First-principles data

fluorite CaF2 | OFR2 (remark: without LO-TO splitting) | highest optical phonon frequency at Γ 326 cm-1; vs experiment: highest zone-centre phonon = 323 cm⁻¹ (fluorite, single crystal, 300 K, Raman spectroscopy)